Computed values

With revPBE, we obtain for orthorhombic copper disulfide [Pnnm] ([100] axis strained uniaxially by +1%) a cell volume per atom of 17 Å³ per atom. Measurements on unstrained CuS2 (P21) find a volume of 15.50 Å³/atom (293 K, diffraction).

With PBEsol, we obtain for hexagonal AgCdN [P6_3/mmc] an E_form of 0.9 eV/atom.

Calculations on orthorhombic Hf3SnO8 [I2_12_12_1] with r2SCAN yield a calculated band gap of 4.5 eV.

Calculations on trigonal PbSi3C4 [P3m1] with PBE yield an elastic modulus C13 of 52.62 GPa, an elastic modulus C33 of 421.7 GPa and an elastic modulus C44 of 102.9 GPa.